DFT results

compound; symmetry; system; method; remark; result; expt.
Ga₃PAs₂; I-4m2; biaxial ε_∥ = +2.4%, (001) plane; HSE06 hybrid DFT; -; theoretical E_gap 1.41 eV; -
Li₂CrOF₅; Cm; -; DFT (PBEsol); without LO-TO splitting; highest-frequency Γ mode without LO–TO splitting 1067 cm^-1; -
CsSbSTe; R3m; -; r²SCAN+SOC; -; volume per atom 34.4 Å³ per atom; -
orthorhombic NaBF₄; -; under an applied pressure of 4.5 GPa; DFT (PBEsol); -; volume per atom 10.7 Å³ per atom; NaBF4 (Cmcm) at ambient pressure: volume 12.11 Å³/atom (diffraction)